{"compound": "zinc-blende AlP", "space_group": "F-43m", "system": "at 1.5 GPa", "method": "RPBE+D3", "remark": "without LO-TO splitting", "maximum zone-center phonon frequency (no LO-TO splitting) [1/cm]": 443, "lab value": "AlP (F-43m) at ambient pressure: zone-centre TO phonon 54.6 meV (300 K)"}
{"compound": "CdS", "space_group": "P6₃mc, hexagonal", "system": "on the lattice of CdSe", "method": "DFT-LDA", "remark": "without LO-TO splitting", "maximum zone-center phonon frequency (no LO-TO splitting) [1/cm]": 253, "lab value": "CdS (F-43m): highest zone-centre phonon 246 cm⁻¹ (film, 4.1 nm, 100 K, in situ resonant Raman)"}
{"compound": "ZrSSe", "system": "isolated sheet", "method": "GGA-PBE", "remark": "without LO-TO splitting", "maximum zone-center phonon frequency (no LO-TO splitting) [1/cm]": 313}
{"compound": "SrAg2As2", "space_group": "P4/nmm", "method": "GGA-PBEsol", "remark": "without LO-TO splitting", "maximum zone-center phonon frequency (no LO-TO splitting) [1/cm]": 215}
{"compound": "TiWAl₂", "space_group": "P3m1, trigonal", "method": "PET-MAD-S 1.6 (machine-learned potential)", "remark": "without LO-TO splitting", "maximum zone-center phonon frequency (no LO-TO splitting) [1/cm]": 379}
{"compound": "GeSi₃", "space_group": "R3m, rhombohedral", "system": "+2% biaxial strain in the (0001) plane", "method": "PET-OMat-S (machine-learned potential)", "remark": "without LO-TO splitting", "maximum zone-center phonon frequency (no LO-TO splitting) [1/cm]": 468, "lab value": "Si0.75Ge0.25 (diamond-type random alloy, Fd-3m): highest zone-centre phonon 502 cm⁻¹ (film, 300 K, Raman scattering)"}
{"compound": "SnGeTe₂", "system": "isolated sheet, +4% biaxial strain in its plane", "method": "GGA-PBEsol", "remark": "without LO-TO splitting", "maximum zone-center phonon frequency (no LO-TO splitting) [1/cm]": 190}
{"compound": "SnWTe8", "space_group": "P422", "system": "on the lattice of TiWTe8", "method": "PET-OMat-S (machine-learned potential)", "remark": "without LO-TO splitting", "maximum zone-center phonon frequency (no LO-TO splitting) [1/cm]": 151}
{"compound": "Sc2Ga2SiO8", "space_group": "C2/m", "method": "SevenNet-0 (machine-learned potential)", "remark": "without LO-TO splitting", "maximum zone-center phonon frequency (no LO-TO splitting) [1/cm]": 856}
{"compound": "InHF₂", "space_group": "P4/mmm, tetragonal", "system": "-1.5% biaxial strain in the (001) plane", "method": "GGA-PBE", "remark": "without LO-TO splitting", "maximum zone-center phonon frequency (no LO-TO splitting) [1/cm]": 1725}
{"compound": "BiSbSeTe₂", "space_group": "R3m, rhombohedral", "method": "PBE+D3(BJ)", "remark": "without LO-TO splitting", "maximum zone-center phonon frequency (no LO-TO splitting) [1/cm]": 170}
{"compound": "Cu₄ICl₃", "space_group": "P4̄3m, cubic", "system": "-1% biaxial strain in the (111) plane", "method": "MACE-MPA-0 (machine-learned potential)", "remark": "without LO-TO splitting", "maximum zone-center phonon frequency (no LO-TO splitting) [1/cm]": 200}
{"compound": "Rb₂TeF₆", "space_group": "Fm3̄m, cubic", "method": "GGA-PBE", "remark": "without LO-TO splitting", "maximum zone-center phonon frequency (no LO-TO splitting) [1/cm]": 499}
{"compound": "TlBiS₂", "space_group": "R3̄m, rhombohedral", "system": "-1.2% uniaxial strain along [11-20]", "method": "PET-OMat-S (machine-learned potential)", "remark": "without LO-TO splitting", "maximum zone-center phonon frequency (no LO-TO splitting) [1/cm]": 238}
{"compound": "CoTi", "space_group": "Pm-3m", "system": "on the lattice of CoAl", "method": "GGA-PBE", "remark": "without LO-TO splitting", "maximum zone-center phonon frequency (no LO-TO splitting) [1/cm]": 286}
{"compound": "As₂Se₃", "space_group": "R3̄m, rhombohedral", "method": "PBE+D3", "remark": "without LO-TO splitting", "maximum zone-center phonon frequency (no LO-TO splitting) [1/cm]": 251}
{"compound": "α-quartz SiO2", "space_group": "P3121", "system": "+0.75% biaxial strain in the (0001) plane", "method": "PET-OMAD-S (machine-learned potential)", "remark": "without LO-TO splitting", "maximum zone-center phonon frequency (no LO-TO splitting) [1/cm]": 1126, "lab value": "unstrained SiO2 (P3221): highest zone-centre phonon 1157 cm⁻¹ (1.5 K, infrared reflectivity fit)"}
{"compound": "Cd₅SeTe₄", "space_group": "R3m, rhombohedral", "method": "PET-OMat-S (machine-learned potential)", "remark": "without LO-TO splitting", "maximum zone-center phonon frequency (no LO-TO splitting) [1/cm]": 172}
{"compound": "Sc2InAlN4", "space_group": "P2/m", "method": "MACE-MPA-0 (machine-learned potential)", "remark": "without LO-TO splitting", "maximum zone-center phonon frequency (no LO-TO splitting) [1/cm]": 612}
{"compound": "anti-Ruddlesden-Popper Na₄OI₂", "method": "GGA-PBEsol", "remark": "without LO-TO splitting", "maximum zone-center phonon frequency (no LO-TO splitting) [1/cm]": 366}
{"compound": "Al3NPAs", "space_group": "P3m1", "method": "PET-OMat-S (machine-learned potential)", "remark": "without LO-TO splitting", "maximum zone-center phonon frequency (no LO-TO splitting) [1/cm]": 657}
{"compound": "GaInAsSb", "space_group": "Pmm2, orthorhombic", "system": "+2% uniaxial strain along [010]", "method": "PET-OMat-S (machine-learned potential)", "remark": "without LO-TO splitting", "maximum zone-center phonon frequency (no LO-TO splitting) [1/cm]": 207}
{"compound": "GeSi₂", "space_group": "Imma, orthorhombic", "system": "at 6 GPa", "method": "r2SCAN meta-GGA", "remark": "without LO-TO splitting", "maximum zone-center phonon frequency (no LO-TO splitting) [1/cm]": 538}
{"compound": "Sc₄Te₃", "space_group": "R3̄m, rhombohedral", "method": "PET-OMat-S (machine-learned potential)", "remark": "without LO-TO splitting", "maximum zone-center phonon frequency (no LO-TO splitting) [1/cm]": 218}